Computed values

At the PBEsol level, Pd3Pt2Ni3 (R3m) (at 12 GPa) shows a N(E) within ~0.2 eV of EF of 1.526 states/eV per atom, a spin polarization ratio near the Fermi energy of -50.70 % and a largest local magnetic moment (spin contribution) of 0.801 μ_B.
According to LDA, ordered Cd₀.₂Zn₀.₈Se (I4/mmm) (in the unit cell of PbZn₄Se₅) has a N(E) within ~0.2 eV of EF of 0.382 states/eV per atom.
At the PBEsol level, MnFe₆Ge (P-6m2) (uniaxial strain ∥ [11-20]: +3.6%) (remark: doubtful: the cells may differ in a second way, such as a distortion that only some of them made, so their differences needn't come from the stated change) shows a N(E) within ~0.2 eV of EF of 1.040 states/eV per atom.
According to optB86b-vdW+SOC, Sr₂LuRuO₆ (P4/mmm) (remark: not the ground state) has a N(E) within ~0.2 eV of EF of 0.403 states/eV per atom, a largest local magnetic moment (spin contribution) of 1.606 μ_B and a magnitude of the largest atomic orbital magnetic moment of 0.050 μ_B. Experimentally, Sr2LuRuO6 (P21/c) has an ordered moment of 2.1 μB (powder, for Ru, neutron diffraction).
According to PBEsol, Ru3CoNiAl5 (P4mm) has a N(E) within ~0.2 eV of EF of 0.568 states/eV per atom, a modulus of rigidity (Hill average) of 112.5 GPa, a polycrystalline Young's modulus (Hill) of 284.5 GPa, an elastic stiffness constant C11 of 313.9 GPa, an elastic stiffness constant C12 of 143.7 GPa and an elastic stiffness constant C13 of 140.0 GPa.
According to HSE06, IrPtAg2Al4 (P4mm) (-1.5% uniaxial strain along [100]) has a N(E) within ~0.2 eV of EF of 0.201 states/eV per atom, an energy relative to the unstrained structure of 1.806 meV atom⁻¹ and an applied uniaxial stress (σ > 0 for tension) of -2.775 GPa.
According to SOGGA, MnFe2MgN (P4/mmm) has a N(E) within ~0.2 eV of EF of 0.797 states/eV per atom, a spin polarization ratio near the Fermi energy of -26.61 %, a modulus of rigidity (Hill average) of 112.0 GPa, a polycrystalline Young's modulus (Hill) of 283.4 GPa, an elastic stiffness constant C11 of 345.4 GPa and an elastic stiffness constant C12 of 110.3 GPa.
At the PBEsol level, PbHg₄S₅ (I4/mmm) (in the unit cell of PbCd₄S₅) shows a N(E) within ~0.2 eV of EF of 0.311 states/eV per atom.
At the PBEsol level, LaPtGa₃ (I4mm) (in the unit cell of LaNiGa₃) shows a N(E) within ~0.2 eV of EF of 0.449 states/eV per atom.
According to r2SCAN, WRe₄Al (F-43m) has a N(E) within ~0.2 eV of EF of 0.830 states/eV per atom, a modulus of rigidity (Hill average) of 61.51 GPa, a polycrystalline Young's modulus (Hill) of 172.6 GPa, an elastic stiffness constant C11 of 369.6 GPa, an elastic stiffness constant C12 of 258.8 GPa and an elastic stiffness constant C44 of 65.97 GPa.
According to PBEsol, InTe (Fm-3m) (uniaxial strain ∥ [111]: +2.4%) has a N(E) within ~0.2 eV of EF of 0.459 states/eV per atom, a mean carrier speed at the Fermi energy of 10.10 10⁵ m/s, an energy relative to the unstrained structure of 2.001 meV atom⁻¹ and an applied uniaxial stress (σ > 0 for tension) of 1.016 GPa.
According to r2SCAN, La₂TiZnAs₂O₂ (P-4m2) (in the unit cell of La₂TiZnSb₂O₂) has a N(E) within ~0.2 eV of EF of 0.589 states/eV per atom.
At the LDA level, TaNbS4 (P-6m2) shows a N(E) within ~0.2 eV of EF of 0.857 states/eV per atom.
According to BEEF-vdW, Zr2Mo3Ni (R-3m) has a N(E) within ~0.2 eV of EF of 1.141 states/eV per atom.
According to optB88-vdW, TiNbGe2Si2 (C2) (-2.4% uniaxial strain along [010], other dimensions held) has a N(E) within ~0.2 eV of EF of 0.322 states/eV per atom, an energy relative to the unstrained structure of 6.709 meV atom⁻¹ and an applied uniaxial stress (σ > 0 for tension) of -6.040 GPa.
At the r2SCAN level, Pd₅Al (P4/mmm) shows a N(E) within ~0.2 eV of EF of 1.095 states/eV per atom.